DFT results

Ta (space group Im-3m), at 2 GPa
functional: PET-MAD-S 1.6 (machine-learned potential)
incompressibility: 140 GPa
expt.: Ta (Im-3m) at ambient pressure: bulk modulus 200 GPa (300 K)

PbZnS2 (space group P-6m2)
functional: LDA
electron effective mass: 0.20 m_e

LuTaO4 (space group P-4m2)
functional: PET-OMat-S (machine-learned potential)
cell volume per atom: 11.2 A^3/atom
expt.: LuTaO4 (P2/c): volume 11.92 Å³/atom (diffraction)

CoNi2Si6 (space group Immm), +1% uniaxial strain along [010]
functional: r²SCAN+rVV10
N(E) within ~0.2 eV of EF: 0.126 states/eV per atom

SiGe (space group P-6m2)
functional: PBEsol
modulus of rigidity (Hill average): 52.44 GPa
VRH-averaged elastic modulus E: 129.5 GPa
single-crystal elastic constant C11: 156.2 GPa
single-crystal elastic constant C12: 55.67 GPa
single-crystal elastic constant C13: 32.64 GPa

HfZr3O8 (space group Immm)
functional: PBE
remark: doubtful
electron effective mass: 0.83 m_e

Ag3Cu3Sn2 (space group P-6m2)
functional: LDA
remark: doubtful: it includes the strain energy of another functional's geometry
ΔHf: 0.07 eV atom⁻¹

BaMnSb2 (space group I4/mmm), -1.2% biaxial strain in the (100) plane
functional: PBEsol
computed Eg: 0.00 eV

MoRu2Al (space group Fm-3m), on the lattice of NbRu2Al
functional: PET-OMat-S (machine-learned potential)
incompressibility: 192 GPa

Sc3PO7 (space group R3m)
functional: PBEsol+U
directional harmonic mean hole mass ⟨1/mh*⟩⁻¹: 2.829 m_e

CsRbH2 (space group P4/mmm)
functional: PBEsol
lattice parameter a: 3.623 Å
lattice constant c: 7.259 Å
density: 3.842 g cm⁻³
mean nearest-neighbor separation: 3.121 Å

Ga3SbN4 (space group P3m1)
functional: PET-MAD-S 1.6 (machine-learned potential)
remark: without LO-TO splitting
highest optical phonon frequency at Γ: 680 1/cm

WTaTe4 (space group P-3m1)
functional: rVV10
ΔHf: -0.10 eV atom⁻¹

Bi3TaO7 (space group P-1)
functional: PBEsol
computed smallest direct gap: 2.579 eV

inverse Heusler Mn2CoSb
functional: PBEsol
ΔHf: 0.06 eV atom⁻¹

Ba2ZrSnO6 (space group P4/mmm), -1.2% biaxial strain in the (001) plane
functional: PBEsol
cell volume per atom: 14.1 A^3/atom

EuTiCo11 (space group Imm2)
functional: PBE+U
lattice parameter a: 4.690 Å
cell parameter along the b axis: 8.421 Å
lattice constant c: 8.365 Å

In2AlAsSb2 (space group Imm2), +3.6% biaxial strain in the (100) plane
functional: PET-OMAD-S+D3(BJ) (machine-learned potential)
cell volume per atom: 30.5 A^3/atom

RbSnBr2I (space group P4/mmm)
functional: PET-OMAD-S (machine-learned potential)
cell volume per atom: 40.3 A^3/atom

InS (space group Pnnm)
functional: PBE0
computed smallest direct gap: 3.147 eV
expt.: smallest direct gap 2.58 eV (orthorhombic, single crystal, 10 K, optical absorption)

MnFePtNi5 (space group P4/mmm)
functional: vdW-DF-cx
total magnetic moment per atom: 1.22 μB per atom

MgGeN2 (space group R3m), +0.8% biaxial strain in the (0001) plane
functional: PBEsol
lattice parameter a: 3.225 Å
lattice constant c: 16.15 Å
density: 4.279 g cm⁻³
mean nearest-neighbor separation: 1.882 Å
minimum distance from Mg to its nearest neighbors: 2.000 Å
longest center-to-vertex distance in the Mg coordination polyhedron: 2.143 Å
expt.: unstrained MgGeN2 (Pna21): density 4.41 g/cm³ (X-ray density, X-ray powder diffraction)

ZrSeTe, ultrathin sheet, +2% uniaxial strain in its plane, at right angles to a shortest lattice vector, other dimensions held
functional: PET-MAD-S 1.6 (machine-learned potential)
strain energy Es: 3.190 meV per atom
uniaxial stress (tension positive): 1.141 N/m

LiNbSe3 (space group C2/m)
functional: PBEsol
ΔHf: -0.78 eV atom⁻¹

InGaP2 (space group P3m1), -2% uniaxial strain along [1-100]
functional: PBE
average Poisson strain: 0.494 %

Ta2O5 (space group Pbam)
functional: PBEsol
lowest zone-center optical phonon frequency (negative if imaginary): 51.56 1/cm
relative permittivity εr (electronic contribution, averaged over directions): 3.998
long-wavelength index of refraction (isotropic average): 1.999
expt.: Ta2O5 (phase not stated): electronic permittivity 4.84 (from refractive index squared), refractive index 2.24 (single crystal, at 514.5 nm)

Sn2CSi5 (space group Cmm2)
functional: SCAN
remark: doubtful: it includes the strain energy of another functional's geometry
ΔHf: 0.38 eV atom⁻¹

GeSi3O8 (space group C2/m), +2.25% biaxial strain in the (010) plane
functional: r²SCAN+D3(BJ)
computed smallest direct gap: 4.128 eV

B-Nb2O5, -1.6% uniaxial strain along [010]
functional: PET-OMat-S+D3(BJ) (machine-learned potential)
cell volume per atom: 12.3 A^3/atom
expt.: unstrained Nb2O5 (C2/c): volume 11.91 Å³/atom (diffraction)

Ca6SnGeO2 (space group P4/mmm), P4/mmm order with 67% unlike pairs
functional: PET-OMat-S (machine-learned potential)
cell volume per atom: 22.0 A^3/atom

CoPtNiAl3 (space group Amm2)
functional: r2SCAN
lattice parameter a: 3.062 Å
cell parameter along the b axis: 4.076 Å
lattice constant c: 12.19 Å
density: 8.594 g cm⁻³
mean nearest-neighbor separation: 2.502 Å

ZnSiO3 (space group Ibam), -1% biaxial strain in the (100) plane
functional: PBEsol
longest center-to-vertex distance in the Si coordination polyhedron: 1.631 Å
strain along the (100) plane normal: -0.191 %